DFT results

| formula | space group | functional | remark | E_f [eV atom⁻¹] | experiment |
|---|---|---|---|---|---|
| TiW4Ta | Cmm2 | GGA-PBEsol | - | -0.01 | - |
| ScInAg2O4 | P-3m1 | GGA-PBEsol | - | -1.71 | - |
| TiCu2Ag2S4 | I-42m | vdW-DF-C09 | doubtful: it includes the strain energy of another functional's geometry | -0.60 | - |
| CaScTeSe | R3m | GGA-PBEsol | - | -1.60 | - |
| SrMgCu2Cd2 | P-3m1 | PET-OMAD-S (machine-learned potential) | - | -0.12 | - |
| Ti3CoPt2Ge3 | R32 | DFT-LDA | doubtful: it includes the strain energy of another functional's geometry | -0.76 | - |
| Cd3SnSe2Te2 | R3m | r²SCAN+rVV10 | - | -0.48 | - |
| Cr2Ti3 | R-3m | LAK | - | 0.24 | - |
| TaYO4 | I41/amd | LAK | doubtful: it includes the strain energy of another functional's geometry | -3.55 | TaYO4 (M' monoclinic, P2/c): formation enthalpy -2067 kJ/mol (powder, 298 K, oxide melt solution calorimetry with literature oxide enthalpies) |
| YLiSeTe | R3m | SevenNet-0 (machine-learned potential) | - | -1.51 | - |
| SrY2Ag2Au | I4mm | GGA-PBEsol | - | -0.48 | - |
| Ti2MoZr6N3 | C2/m | r2SCAN meta-GGA | - | -0.96 | - |
| GaInCdTe2S2 | P1 | AM05 | doubtful: it includes the strain energy of another functional's geometry | -0.45 | - |
| Fe4Ag5 | I4/mmm | DFT-LDA | doubtful: it includes the strain energy of another functional's geometry | 0.37 | - |
| SnSr4P | P4/mmm | HSE06 hybrid DFT | doubtful: it includes the strain energy of another functional's geometry | -0.76 | - |
| PtSrBaO3 | C2/m | HSE06 hybrid DFT | - | -2.08 | - |
| Fe6BSi2 | P-62m | MACE-MPA-0 (machine-learned potential) | - | -0.32 | - |
| PbHfSe3 | P-1 | AM05 | doubtful: it includes the strain energy of another functional's geometry | -0.88 | - |
| Zn3Cd3S2Se4 | P3m1 | r²SCAN+D3(BJ)-ATM | - | -0.80 | - |
| CuLaCa | Cmcm | BEEF-vdW | - | -0.12 | - |
| Zn3CdBe2Te6 | P3m1 | GGA-PBEsol | - | -0.34 | - |
| Zn2Au2ZrSr | P-3m1 | GGA-PBEsol | - | -0.52 | - |
| AuNbTi2 | Fm-3m | r2SCAN meta-GGA | - | -0.25 | - |
| CuAgBaAs2 | I-4m2 | r2SCAN meta-GGA | - | -0.55 | - |
| SrCa2Se3 | P-3m1 | GAM | - | -1.64 | - |
| Ag2Ni3As | R-3m | GGA-PBEsol | - | -0.05 | - |
| In3Ir2Ag | P4/mmm | PBEsol+SOC | doubtful: it includes the strain energy of another functional's geometry | 0.00 | - |
| Zn4SSe2Te | C2/m | GGA-PBEsol | - | -0.37 | - |
| Mo2RuAg | P4mm | HSE06 hybrid DFT | doubtful: it includes the strain energy of another functional's geometry | 0.46 | - |
| MgLaNi2Zn2 | P-3m1 | SevenNet-0 (machine-learned potential) | - | -0.30 | - |
| In2ScSbTe6 | Pm | r2SCAN meta-GGA | doubtful: it includes the strain energy of another functional's geometry | -0.60 | - |
| RhAuMnHf | F-43m | DFT-LDA | - | -0.24 | - |